DFT results

1. 2×2×2 charge-density-wave titanium(IV) selenide, ultrathin sheet, 1 layer thick: r2SCAN+D3(BJ) (remark: doubtful: the gap is so narrow that the bands may be crossed or inverted) computed band gap 0.11 eV; vs lab value: TiSe2 (P-3c1): band gap 0.15 eV (film, 1 layer, 10 K, ARPES)
2. ordered Hf0.5Ti3.5Mo3 (space group Pm, No. 6): hybrid DFT (HSE06) computed band gap 0.00 eV
3. alpha-elemental tin(311) slab (space group Fd-3m, No. 227), 5.9 Å film with H-terminated surfaces: hybrid DFT (HSE06) computed band gap 1.99 eV; vs lab value: bulk Sn (Fd-3m): band gap 0 eV (at an unstated temperature)
4. La4SnPbO10 (lanthanum tin lead oxide) (space group P2/m, No. 10): DFT (r2SCAN) computed band gap 1.70 eV
5. intermetallic Nb2CrFe3 (space group P6_3/mmc, No. 194): DFT-PBEsol computed band gap 0.00 eV
6. intermetallic Mg2CoIrSn2 (space group P-4m2, No. 115): vdW-DF-cx+SOC computed band gap 0.00 eV
7. La6AlCrO2 (lanthanum aluminum chromium oxide) (space group Fm-3m, No. 225): hybrid DFT (HSE06) computed band gap 0.00 eV
8. MgLa3Al (space group Cmcm): DFT-PBEsol computed band gap 0.00 eV
9. SrInAlTe4, (100) film, about 12 Å thick (on the ordered crystal's own axes): HISS computed band gap 2.09 eV
10. intermetallic Sr2PdAg(110) slab (space group Fm-3m, No. 225), film thickness 10.6 Å: HISS computed band gap 0.00 eV
11. Cu3Au-type TiIr3: hybrid DFT (HSE06) computed band gap 0.00 eV
12. hafnium digermanide(100) slab (space group Cmcm, No. 63), film thickness 3.8 Å: hybrid DFT (HSE06) computed band gap 0.00 eV; vs lab value: bulk HfGe2 (Cmcm): band gap 0 eV (a metal, no gap)